First-principles data

KLiMn₂O₅ (P1, #1)
functional: PBEsol
energy of formation: -1.86 eV per atom

Rb₂MgPdF₆ (I4/mmm, #139)
functional: r²SCAN+rVV10
energy of formation: -2.82 eV per atom

FeSbO2F4 (Cc)
functional: r²SCAN+U
energy of formation: -2.17 eV per atom

Sr3Fe2O5 (Cmmm)
functional: r²SCAN+U
energy of formation: -2.39 eV per atom

TaOF₃ (I-4, #82)
functional: r²SCAN+rVV10
energy of formation: -3.39 eV per atom

ScTi₃Fe₈ (P3m1, #156)
functional: r2SCAN
energy of formation: -0.20 eV per atom

AgSiAs (R3m, #160)
functional: r²SCAN+rVV10
energy of formation: 0.09 eV per atom

NbCrCo2Sb2 (I-42d)
functional: PBE
energy of formation: -0.17 eV per atom

NaVW₂O₈ (P2, #3)
functional: r²SCAN+U
energy of formation: -2.30 eV per atom

CuHgI3 (C2221)
functional: r²SCAN+rVV10
energy of formation: -0.27 eV per atom

Hf₃Ru₂Pt₇ (P4/mmm, #123)
functional: r2SCAN
energy of formation: -0.97 eV per atom

Zr2VGa3 (P63/mmc)
functional: r2SCAN
energy of formation: -0.56 eV per atom

PrPt₃In₅ (Amm2, #38)
functional: r2SCAN
energy of formation: -0.66 eV per atom

ordered Sr₀.₅Ca₀.₅Br₂ (P2/m, #10)
functional: optB86b-vdW
energy of formation: -2.12 eV per atom

TaNbS (P4mm, #99)
functional: r²SCAN+rVV10
energy of formation: -0.74 eV per atom

Fe2TiO5 (C2/c)
functional: r²SCAN+U
energy of formation: -2.27 eV per atom
expt.: Fe2TiO5 (pseudobrookite, Cmcm): formation enthalpy -1753.5 kJ/mol (298 K)

Gd₂Ni₁₇ (R-3m, #166)
functional: r2SCAN
energy of formation: -0.15 eV per atom

Zn₂Fe₂S₅ (P1, #1)
functional: r2SCAN
energy of formation: -0.66 eV per atom

Ba₃NiO₄ (R3c, #161)
functional: r²SCAN+U
energy of formation: -2.40 eV per atom

NaMgFeF₆ (Imma, #74)
functional: r²SCAN+U
energy of formation: -3.09 eV per atom

Cs2LiIrCl6 (P-3m1)
functional: r²SCAN+rVV10
energy of formation: -1.75 eV per atom

KCoO₂ (Cmcm, #63)
functional: r²SCAN+rVV10
energy of formation: -1.47 eV per atom

RbLiWO₄ (Cc, #9)
functional: r2SCAN
energy of formation: -2.40 eV per atom

Na₄AsI (I4₁/amd, #141)
functional: r2SCAN
energy of formation: -0.83 eV per atom

MgNi₇H₄ (I4/mmm, #139)
functional: PBE
energy of formation: -0.06 eV per atom

Sc₃Ti₂Pt₃C (P6₃/mcm, #193)
functional: r2SCAN
energy of formation: -0.99 eV per atom

Mn₃Ti₃O₈ (P222₁, #17)
functional: r²SCAN+U
energy of formation: -2.73 eV per atom

RbBa₂InS₄ (Ama2, #40)
functional: r2SCAN
energy of formation: -1.72 eV per atom

BaZrSe3 (P-1)
functional: r²SCAN+rVV10
energy of formation: -1.87 eV per atom

BiSI (I4₁md, #109)
functional: r2SCAN
energy of formation: -0.46 eV per atom
expt.: BiSI (Pnma): formation enthalpy -121.7 kJ/mol (powder, 298 K, EMF of concentration cells)

PbSiO₃ (Pm-3m, #221)
functional: r2SCAN
energy of formation: -1.96 eV per atom
expt.: PbSiO3 (phase not stated): formation enthalpy -1145.7 kJ/mol (298 K)

AlGeSbO₆ (P312, #149)
functional: r2SCAN
energy of formation: -2.02 eV per atom